## Zn<sub>3</sub>GaAlO<sub>6</sub> (R3m, #160)
r2SCAN results
remark: doubtful: it includes the strain energy of another functional's geometry
formation energy per atom: -2.06 eV atom⁻¹

## spinel Sn3N4 (Fd-3m)
vdW-DF-cx results
polycrystalline shear modulus in the Voigt-Reuss-Hill approximation: 89.65 GPa
VRH Young's modulus: 224.8 GPa
elastic constant C<sub>11</sub>: 228.4 GPa
elastic constant C<sub>12</sub>: 114.0 GPa
elastic constant C<sub>44</sub>: 121.1 GPa
expt.: shear modulus = 64 GPa (γ, spinel, nanoindentation)

## HfZrGe2O8 (P2)
MACE-MPA-0 (machine-learned potential) results
polycrystalline shear modulus in the Voigt-Reuss-Hill approximation: 47.00 GPa
VRH Young's modulus: 128.6 GPa
Voigt-Reuss-Hill Poisson ratio ν<sub>VRH</sub>: 0.368
speed of sound (longitudinal, polycrystalline): 6.143 km/s
aggregate shear-wave velocity V<sub>S</sub>: 2.809 km/s
θ<sub>D</sub> from the mean sound velocity: 404.9 K

## ilmenite-type MnGeO<sub>3</sub> (R-3, #148), ε<sub>biax</sub> = +1.6% in the (0001) plane
PET-OMat-S (machine-learned potential) results
mean atomic volume: 11.2 Å³/atom
expt.: unstrained MnGeO3 (Pbca): volume = 12.20 Å³/atom (diffraction)

## ZnTeO4 (F-43m)
PBEsol results
polycrystalline shear modulus in the Voigt-Reuss-Hill approximation: 7.13 GPa
VRH Young's modulus: 20.62 GPa
elastic constant C<sub>11</sub>: 68.65 GPa
elastic constant C<sub>12</sub>: 62.00 GPa
elastic constant C<sub>44</sub>: 11.80 GPa
Voigt-Reuss-Hill Poisson ratio ν<sub>VRH</sub>: 0.447

## IrCo (Pm, #6), ε<sub>biax</sub> = -2% in the (010) plane
PBE results
cell parameter a: 4.480 Å
unit cell dimension b: 2.699 Å
length of lattice vector c: 6.237 Å
D<sub>calc</sub>: 16.59 g cm⁻³
average distance from each atom to its closest neighbor: 2.506 Å
shortest Co–X distance (X in the first shell): 2.470 Å

## zinc-blende ZnS, ε<sub>biax</sub> = -2.4% in the (001) plane
revPBE results
electron effective mass: 0.18 m_e
expt.: unstrained ZnS (cubic, F-43m): electron mass = 0.34 m_e

## Mo<sub>3</sub>SnS<sub>8</sub> (P-6m2, #187)
LDA results
formation energy per atom: -0.87 eV atom⁻¹

## BeNi (Pm-3m)
PW91 results
calculated energy gap: 0.00 eV

## KAlO2 (Fd-3m)
PBE results
mean atomic volume: 16.4 Å³/atom
expt.: KAlO2 (Pbca): volume = 14.35 Å³/atom (diffraction)

## TlGaSSe, nanosheet
PET-OMat-S (machine-learned potential) results
mean in-plane stiffness (2D Young's modulus): 43.22 N/m

## W3Mo5N8 (Cm), +3% biaxial strain in the (001) plane, other dimensions held
PET-OMat-S (machine-learned potential) results
E<sub>strained</sub> − E<sub>unstrained</sub>: 35.47 meV atom⁻¹
average in-plane stress (tensile positive): 17.82 GPa

## Sc<sub>2</sub>Ge<sub>2</sub>Te<sub>5</sub> (P-3m1, #164)
rev-vdW-DF2 results
mean atomic volume: 28.5 Å³/atom

## cubic perovskite PbGeO<sub>3</sub>, uniaxial [001] strain of -2%
vdW-DF-cx results
mean atomic volume: 11.6 Å³/atom
expt.: unstrained PbGeO3 (R-3): volume = 17.08 Å³/atom (293 K, diffraction)

## HMnO<sub>2</sub> (Cmcm, #63)
revTPSS results
magnetic moment per atom: 1.00 Bohr magnetons per atom

## epsilon-Ag3Sn (Pmmn), +0.8% uniaxial strain along [001]
LDA results
mean atomic volume: 17.6 Å³/atom
expt.: unstrained Ag3Sn (Pmmn): volume = 18.49 Å³/atom (diffraction)

## ordered Hf<sub>0.5</sub>Zr<sub>0.5</sub>O<sub>2</sub> (P2<sub>1</sub>/m, #11), ε<sub>biax</sub> = -2% in the (001) plane
PBE results
calculated energy gap: 4.08 eV

## IrPtSi2 (Pmn21), -2.25% uniaxial strain along [010], other dimensions held
PBEsol results
DOS near E<sub>F</sub> (about ±0.2 eV): 0.126 states/eV per atom
E<sub>strained</sub> − E<sub>unstrained</sub>: 11.08 meV atom⁻¹
uniaxial stress (tension positive): -11.21 GPa

## cubic perovskite AlBiO<sub>3</sub> (Pm-3m, #221)
r2SCAN results
mean atomic volume: 10.6 Å³/atom

## wurtzite CdSe (P63mc), -0.8% biaxial strain in the (11-20) plane
PBEsol results
lowest zone-center optical phonon frequency (negative if imaginary): 28.75 1/cm

## SnO<sub>2</sub> (P4<sub>2</sub>/nmc, #137), keeping the ZrO<sub>2</sub> lattice
PBE results
polycrystalline shear modulus in the Voigt-Reuss-Hill approximation: 35.19 GPa
VRH Young's modulus: 99.16 GPa
elastic constant C<sub>11</sub>: 271.0 GPa
elastic constant C<sub>12</sub>: 235.3 GPa
elastic constant C<sub>13</sub>: 89.62 GPa
expt.: unstrained SnO2 (P42/mnm): shear modulus = 101 GPa (single crystal, Voigt-Reuss-Hill average of ultrasonic elastic constants), Young's modulus = 236 GPa (298 K)

## Mn2ZrSnO6 (R3)
HSE06 results
calculated lowest direct band-gap energy E<sub>dir</sub>: 3.433 eV
max. atomic spin moment m<sub>s</sub>: 4.555 μB

## ordered Ge<sub>0.5</sub>Si<sub>0.5</sub>O<sub>2</sub> (P2<sub>1</sub>/c, #14)
r2SCAN results
cell parameter a: 5.104 Å
unit cell dimension b: 4.309 Å
length of lattice vector c: 5.104 Å
D<sub>calc</sub>: 5.335 g cm⁻³
average distance from each atom to its closest neighbor: 1.783 Å
interaxial angle β in the conventional cell: 114.0 degrees

## GeSi3O8 (Cmmm), +1.6% biaxial strain in the (001) plane
PBE results
reciprocal of the direction-averaged inverse hole effective mass: 1.341 m_e

## CsCNS (Pnma, #62), ε<sub>biax</sub> = -1% in the (001) plane
r2SCAN results
electron effective mass: 0.90 m_e

## OsIrTe4 (P2/m)
r2SCAN results
remark: doubtful: it includes the strain energy of another functional's geometry
formation energy per atom: -0.05 eV atom⁻¹

## ordered Sc<sub>0.5</sub>In<sub>0.5</sub>N (P3m1, #156)
PBEsol results
electron effective mass: 0.20 m_e

## TaWMo<sub>2</sub>N<sub>2</sub> (P2<sub>1</sub>/m, #11), uniaxial [100] strain of +3%
PBEsol results
remark: doubtful
E<sub>strained</sub> − E<sub>unstrained</sub>: 12.46 meV atom⁻¹

## TiGePTe<sub>2</sub>, nanosheet, biaxial in-plane strain ε = -2%
PBEsol results
DOS near E<sub>F</sub> (about ±0.2 eV): 0.501 states/eV per atom
E<sub>strained</sub> − E<sub>unstrained</sub>: 6.446 meV atom⁻¹
average in-plane stress σ<sub>2D</sub> (+ tensile, − compressive): -2.058 N/m

## CaFe<sub>4</sub>B<sub>4</sub> (P4<sub>2</sub>/n, #86)
PBE results
max. atomic spin moment m<sub>s</sub>: 0.610 μB

## C<sub>3</sub>Si (P3m1, #156), +1.2% shear, axes [0001] and [1-100]
HSE06@PBE results
calculated energy gap: 2.09 eV

## ordered In<sub>0.75</sub>Ga<sub>0.25</sub>P (P-43m, #215), uniaxial [110] strain of -3.6%
PBEsol results
E<sub>strained</sub> − E<sub>unstrained</sub>: 10.05 meV atom⁻¹
uniaxial stress (tension positive): -3.725 GPa